| Compound | Space group | System | Theory | Result | observed |
|---|---|---|---|---|---|
| ordered Sn0.125Si0.375Ge0.5 | P3m1 | at a pressure of 0.5 GPa | CHGNet 0.3.0 (machine-learned potential) | volume per atom 23.5 Å^3/atom | - |
| Hg2InAlI4 | P1 | - | PBEsol | volume per atom 36.7 Å^3/atom | - |
| Cd3Mg4S6Se | R3m | - | PBEsol | formation energy from the elements -1.05 eV per atom | - |
| Sr2AlO3H | I4mm | (110)-plane biaxial strain: +3% | PBEsol | strain energy 15.96 meV per atom; mean in-plane normal stress in the tension-positive convention 6.233 GPa | - |
| LuAlO3 | Pmc21 | - | PET-OMat-S (machine-learned potential) | volume per atom 10.9 Å^3/atom | - |
| Ta5Ru | C2/m | -3% [010] uniaxial strain | r2SCAN | lowest ω_opt(Γ) (< 0 if imaginary) 120.3 cm-1 | - |
| Cd2Be4S3Se3 | P3m1 | - | PBEsol | Debye temperature from elastic constants 351.9 K | - |
| WMoIrNi | Pmmm | - | SevenNet-l3i5 (machine-learned potential) | volume per atom 14.3 Å^3/atom | - |
| Mg3Au2Cu | Cmmm | - | r2SCAN | DOS within ~0.2 eV of E_F 0.262 states/eV per atom | - |
| HgBe3S3Se | R3m | - | PET-MAD-S 1.6+D3(BJ) (machine-learned potential) | volume per atom 17.3 Å^3/atom | - |
| Hf3TaCN3 | Pm-3m | - | r2SCAN | DOS within ~0.2 eV of E_F 0.296 states/eV per atom | - |
| τ-manganese aluminum | - | +0.5% [100] uniaxial strain | r2SCAN | volume per atom 13.5 Å^3/atom | - |
| TiNbRu4Al2 | P4/mmm | - | LAK | volume per atom 14.8 Å^3/atom | - |
| RbAgF2 | R-3m | - | HSEsol | calculated smallest direct gap 5.227 eV | - |
| CaLaCd2 | Fm-3m | - | r2SCAN+rVV10 | formation energy from the elements -0.42 eV per atom | - |
| 2H graphite (carbon) | - | +2% [1-100] uniaxial strain | rVV10 | volume per atom 9.0 Å^3/atom | unstrained C (P63/mmc): volume = 8.82 Å³/atom (diffraction) |